Simulation summary

HSE run on Mn2B (I4/mcm) (remark: without LO-TO splitting) finished: highest Γ-point phonon frequency = 634 1/cm
r²SCAN run on Mg2Mn2SeTe3 (P-4m2) (remark: not the ground state; without LO-TO splitting) finished: highest Γ-point phonon frequency = 295 1/cm
r2SCAN+D3(BJ)-ATM run on Cs2OsO2F4 (C2/m) (remark: without LO-TO splitting) finished: highest Γ-point phonon frequency = 950 1/cm
PET-MAD-S 1.6 (machine-learned potential) run on Cd2Sn2SSe2Te (Pmm2) (remark: without LO-TO splitting) finished: highest Γ-point phonon frequency = 203 1/cm
r²SCAN run on Ta7Cr (Cmmm) (remark: without LO-TO splitting) finished: highest Γ-point phonon frequency = 216 1/cm
PET-OMat-S (machine-learned potential) run on In4AlAs4Sb (R3m) (remark: without LO-TO splitting) finished: highest Γ-point phonon frequency = 341 1/cm
r2SCAN+D3(BJ) run on Bi2Se2Te (R3m) (remark: without LO-TO splitting) finished: highest Γ-point phonon frequency = 170 1/cm [observed: Bi2Se2Te (rhombohedral tetradymite-type, R-3m): highest zone-centre phonon = 159 cm⁻¹ (300 K, polarised micro-Raman)]
PBEsol+SOC run on Sr2MgZn (P4/mmm), under +1.12% shear between [100] and [001] (remark: without LO-TO splitting) finished: highest Γ-point phonon frequency = 167 1/cm
MACE-MPA-0+D3(BJ) (machine-learned potential) run on KBa2ReO6 (Fm-3m) (remark: without LO-TO splitting) finished: highest Γ-point phonon frequency = 846 1/cm
GGA-PBEsol run on HfCdGa2 (P4/mmm) (remark: without LO-TO splitting) finished: highest Γ-point phonon frequency = 196 1/cm
LDA run on PbGeTe4 (I422), -0.5% equibiaxial strain in (001) (remark: without LO-TO splitting) finished: highest Γ-point phonon frequency = 162 1/cm
r²SCAN run on BeHgMg2Te4 (R3m) (remark: without LO-TO splitting) finished: highest Γ-point phonon frequency = 452 1/cm
r²SCAN run on Mg2Sc2Ni (I4/mmm), +1% equibiaxial strain in (001) (remark: without LO-TO splitting) finished: highest Γ-point phonon frequency = 282 1/cm
r²SCAN run on zinc telluride, at 6 GPa (remark: without LO-TO splitting) finished: highest Γ-point phonon frequency = 207 1/cm [observed: ZnTe (zinc blende, F-43m) at ambient pressure: highest zone-centre phonon = 177 cm⁻¹ (single crystal, 300 K, off-resonance Raman)]
GGA-PBEsol run on vaterite calcium carbonate (Ama2 model) (remark: without LO-TO splitting) finished: highest Γ-point phonon frequency = 1544 1/cm [observed: CaCO3 (Pnma): highest zone-centre phonon = 1575 cm⁻¹ (298 K, Raman spectroscopy)]
MACE-MPA-0 (machine-learned potential) run on MnInNO (Pmc21) (remark: not the ground state; without LO-TO splitting) finished: highest Γ-point phonon frequency = 495 1/cm
GGA-PBEsol run on InAl5P4Bi2 (P3m1) (remark: without LO-TO splitting) finished: highest Γ-point phonon frequency = 411 1/cm
SevenNet-0 (machine-learned potential) run on TaNi4Al5 (P4/mmm) (remark: without LO-TO splitting) finished: highest Γ-point phonon frequency = 342 1/cm
HSE run on L10 MnRh (remark: without LO-TO splitting) finished: highest Γ-point phonon frequency = 219 1/cm
PET-MAD-S 1.6 (machine-learned potential) run on TaNbGe2Si2 (Amm2) (remark: without LO-TO splitting) finished: highest Γ-point phonon frequency = 292 1/cm
MACE-MPA-0 (machine-learned potential) run on BeHg2Zn2Se5 (I-4m2) (remark: without LO-TO splitting) finished: highest Γ-point phonon frequency = 474 1/cm
GGA-PBEsol run on TiIrAgCu (F-43m) (remark: without LO-TO splitting) finished: highest Γ-point phonon frequency = 243 1/cm
r²SCAN run on B2 TiRu (Pm-3m), under +2.25% shear between [001] and [110] (remark: without LO-TO splitting) finished: highest Γ-point phonon frequency = 234 1/cm
r²SCAN run on LiAg2Si (Fm-3m) (remark: without LO-TO splitting) finished: highest Γ-point phonon frequency = 335 1/cm